With r²SCAN, we obtain for wurtzite ZnSe in P63mc a static k value of 9.3. Measurements on ZnSe (phase not stated) find a static permittivity of 9.1 (single crystal, low frequency, cubic).
With HSE06, we obtain for AgSn2SrZn in I-4m2, tetragonal a computed energy gap of 0.00 eV.
With HSE06, we obtain for CaCd2Y in Fm-3m, cubic a mean density of states in a window of roughly ±0.2 eV centred on EF of 0.482 states/eV per atom and an avg. Fermi velocity vF of 7.267 10⁵ m/s.
With r²SCAN, we obtain for CaAg2Ge2 in Fmmm an average volume per atom of 20.4 Å3/atom. As measured, CaAg2Ge2 (I4/mmm) has a volume of 20.49 Å³/atom (diffraction).
Calculations on C3Ta2TiV in R3m, rhombohedral with BEEF-vdW yield a formation enthalpy of -0.60 eV atom⁻¹.
With r²SCAN, we obtain for SSn6Te5 in P-3m1, trigonal (at 4 GPa) a relative change in volume ΔV/V0 of -7.263 %.
With PBEsol, we obtain for AgCuIn2Se4 in I-4 (+1.5% shear strain between [001] and [100]) (remark: without LO-TO splitting) a top zone-centre optical mode of 209 cm-1.
With PBEsol, we obtain for Ag2SnTe4Zn in I-42m, tetragonal a formation enthalpy of -0.15 eV atom⁻¹.
With PBEsol, we obtain for TiPt5 in Cmmm a formation enthalpy of -0.63 eV atom⁻¹.
Calculations on YScAu4 in C2/m with r²SCAN yield a formation enthalpy of -0.90 eV atom⁻¹.
With rVV10, we obtain for CCl2LuSc in P2/m, monoclinic (remark: doubtful: it relaxed to a cell whose proportions differ from the given one's by over 8%) a computed energy gap of 0.74 eV.
Calculations on Ge3Pb2 in C2/m, monoclinic with r²SCAN yield a formation enthalpy of 0.18 eV atom⁻¹.
Calculations on TaPt5 in P2/m with HSE06 yield an average volume per atom of 15.4 Å3/atom.
With HISS, we obtain for AgHg2InSe4 in I-42m, tetragonal (-3% biaxial strain in the (001) plane, other dimensions held) a computed minimum direct energy gap of 0.874 eV, a strain energy Es of 19.93 meV per atom and a mean biaxial stress (tension positive) of -4.074 GPa.
Calculations on Ta2AsP in R3m with MACE-MPA-0 (machine-learned potential) yield an elastic constant C44 of 143.2 GPa, a Voigt-Reuss-Hill Poisson ratio ν_VRH of 0.286, a speed of sound (longitudinal, polycrystalline) of 5.064 km/s, an isotropic aggregate VS of 2.770 km/s and a ΘD (elastic) of 362.8 K.
With BEEF-vdW, we obtain for CrRuTaZr in P4mm, tetragonal (on the lattice of TaNbCrRu) a mean density of states in a window of roughly ±0.2 eV centred on EF of 0.659 states/eV per atom, an avg. Fermi velocity vF of 4.158 10⁵ m/s, a spin polarisation near the Fermi level of -18.81 % and a max. atomic spin moment ms of 0.623 μB.
With r²SCAN, we obtain for C2HgO6Sr in R-3, rhombohedral an average volume per atom of 13.4 Å3/atom.
With r²SCAN, we obtain for Nb3O4P4Ta in Cm, monoclinic a first-shell ⟨d⟩ at the P site of 2.520 angstrom.
Calculations on Ba2LaO6Ta in R-3, rhombohedral (-2% biaxial strain in the (0001) plane) with r²SCAN yield a static k value of 56.2. Experimentally, unstrained Ba(La0.5Ta0.5)O3 (alloy) has a static permittivity of 27.1 (ceramic, at 8.7 GHz).
With r2SCAN-L, we obtain for CInTi2 MAX phase an average volume per atom of 15.1 Å3/atom.
With PBEsol+D3(BJ), we obtain for AgMgSn2Sr in I-4m2, tetragonal a formation enthalpy of -0.50 eV atom⁻¹.
Calculations on potassium hexafluoroantimonate(V) in Fm-3m, cubic with PBEsol+D3(BJ) yield a conduction-band effective mass of 1.06 mₑ.
Calculations on Si4C3Ge in Pmm2 with r2SCAN+SOC yield a mean density of states in a window of roughly ±0.2 eV centred on EF of 0.095 states/eV per atom.
With HSE06, we obtain for RuTiVW in F-43m, cubic (remark: doubtful: it includes the strain energy of another functional's geometry) a formation enthalpy of -0.13 eV atom⁻¹.